When Xe (Fm-3m) is measured, the band gap is 9.3 eV (exciton series limit in absorption and reflection).
Task: estimate the LMBJ result for Xe (Im-3m).
Answer: calculated band gap 9.35 eV

Q: What does HSE03 give for Cu2HgSiSeTe3 (Cm, No. 8) (+3% biaxial strain in the (100) plane)?
A: The calculated band gap is 0.40 eV.

When unstrained SiO2 (quartz, P3121) is measured, the band gap is 9.0 eV (approximate).
Task: estimate the DD-r2SCANH result for α-quartz SiO2 (P3_221, No. 154) (+3% shear strain between [0001] and [11-20]).
Answer: calculated band gap 10.25 eV

Q: What does GGA-PBEsol give for V4Ni (Fmmm, No. 69) (at 12 GPa)?
A: The calculated band gap is 0.00 eV.

Q: What does HSE give for Yb2H3Br (P-3m1) (remark: 4f levels left out)?
A: The calculated band gap is 2.48 eV.

Q: What does r²SCAN give for ordered Sc2P0.5As0.5Bi (P2/m, No. 10) (P2/m order with 46% unlike pairs)?
A: The calculated band gap is 0.00 eV.

Task: estimate the MS-B86bl result for Ba2Ag4InSn3 (P-4m2, No. 115).
Answer: calculated band gap 0.00 eV

Task: estimate the GW (G₀W₀@r2SCAN) result for SnSeTe (I212121).
Answer: calculated band gap 2.12 eV

Task: estimate the LDA (VWN) result for LaTlSeTe (P-6m2) (-1.6% biaxial strain in the (0001) plane).
Answer: calculated band gap 1.33 eV

Q: What does WC give for NbMoW5 (Cm, No. 8)?
A: The calculated band gap is 0.00 eV.

Q: What does HSE give for Mo3B4 (Immm, No. 71)?
A: The calculated band gap is 0.00 eV.

Task: estimate the HSE result for Si2H2Cl4 (P2_1/c, No. 14) (at 6 GPa).
Answer: calculated band gap 5.34 eV

Experimentally, unstrained Cu2CdSnS4 (I-42m) has a band gap of 1.37 eV.
Q: What does vdW-DF-cx give for stannite Cu2CdSnS4 (I-42m) (-0.5% uniaxial strain along [100])?
A: The calculated band gap is 0.00 eV.

Task: estimate the HSE result for SrPbH2O2ClBr (P3m1).
Answer: calculated band gap 4.10 eV

Q: What does GGA-PBEsol give for BeMg2SeTe2 (Imm2, No. 44)?
A: The calculated band gap is 1.58 eV.

Task: estimate the DFT-LDA result for La2Sc4P2S (Cm, No. 8).
Answer: calculated band gap 0.00 eV

Task: estimate the r2SCAN+D3(BJ)-ATM result for Li10Zn4O9 (P4_2/nmc, No. 137) (+1.5% biaxial strain in the (001) plane, other dimensions held).
Answer: calculated band gap 2.89 eV

Task: estimate the HSE result for ordered Hg0.2Zn0.8Te (R3m, No. 160) (+2% uniaxial strain along [0001], other dimensions held).
Answer: calculated band gap 1.15 eV

Task: estimate the GGA-PBEsol result for Sr2CoVO6 (Fm-3m, No. 225).
Answer: calculated band gap 0.15 eV

Task: estimate the RS-DDH result for FeC6Si2N6 (P-3m1, No. 164).
Answer: calculated band gap 4.96 eV

Task: estimate the GGA-PBEsol result for Cu2SnTe3 (Cc, No. 9) (Cc order).
Answer: calculated band gap 0.00 eV

Task: estimate the r²SCAN result for CaSnC2O6 (R-3, No. 148).
Answer: calculated band gap 3.94 eV

Task: estimate the HSEsol result for Ag2Zn3Tl3 (R32, No. 155).
Answer: calculated band gap 0.00 eV

Task: estimate the r²SCAN result for LaCoNiGa5 (C2/m, No. 12).
Answer: calculated band gap 0.00 eV

Task: estimate the HSE result for FeC6Ge2N6 (P-3, No. 147) (remark: doubtful: the cell's symmetry or starting geometry may have kept it from a lower structure).
Answer: calculated band gap 5.05 eV

Task: estimate the PBEsol0 result for Rb2SBr4 (I4/mmm, No. 139).
Answer: calculated band gap 3.80 eV

In the lab, K2TeI6 (P21/c) shows an optical gap of 1.38 eV (optical).
Q: What does HSE06+D3 give for K2TeI6 (R-3)?
A: The calculated band gap is 2.29 eV.

Q: What does HSE give for Ti2CoPtSi2 (R3m, No. 160) (on the lattice of Ti2CoNiSi2)?
A: The calculated band gap is 0.00 eV.

Q: What does PBEsol+DMFT give for RhCoNi2Ag2 (Cm, No. 8)?
A: The calculated band gap is 0.00 eV.

Q: What does HSE give for NiIr2Cu3 (Pmmm, No. 47)?
A: The calculated band gap is 0.00 eV.

Task: estimate the GGA-PBEsol result for FeB-type HfSi.
Answer: calculated band gap 0.00 eV

Q: What does r2SCAN+D3(BJ) give for C13H10N4O5 (C2) (at 2 GPa)?
A: The calculated band gap is 1.88 eV.